Calculated properties

Compound, Space group, expt., Method, V/N [Å3/atom]
tetragonal LaSb, "P4/mmm, No. 123", LaSb (Fm-3m): volume 33.93 Å³/atom (diffraction), r2SCAN+rVV10, 30
monoclinic InTa(PO4)2, "C2/m, No. 12", -, r2SCAN meta-GGA, 16
Mg4In3, Immm, -, r2SCAN meta-GGA, 23
orthorhombic Zr3NiIr2In2Al, "Amm2, No. 38", -, r2SCAN meta-GGA, 18
tetragonal BaRhSnGe, "P4/nmm, No. 129", -, r2SCAN meta-GGA, 27
monoclinic Cs3CaF7, "Cm, No. 8", -, r2SCAN meta-GGA, 24
BaCa5Ag2, Immm, -, r2SCAN meta-GGA, 38
tetragonal MgIr5Al4, "P4/mmm, No. 123", -, r2SCAN meta-GGA, 14
monoclinic CeAgCl5, "C2/c, No. 15", -, r2SCAN+rVV10, 28
Cu2Zn3, Fdd2, -, r2SCAN meta-GGA, 13
TlMnIn4S8, R3m, -, r2SCAN meta-GGA, 24
monoclinic RbTl2NpBr6, "P21/c, No. 14", -, r2SCAN+U, 39
monoclinic LaIrC2, "Cc, No. 9", -, r2SCAN meta-GGA, 15
orthorhombic Ca3ZnIn2, "Cmmm, No. 65", -, r2SCAN meta-GGA, 27
orthorhombic Ca2Pd2As, "Immm, No. 71", -, r2SCAN meta-GGA, 21
tetragonal Cs2RbTaTe4, "I-42m, No. 121", -, r2SCAN+rVV10, 45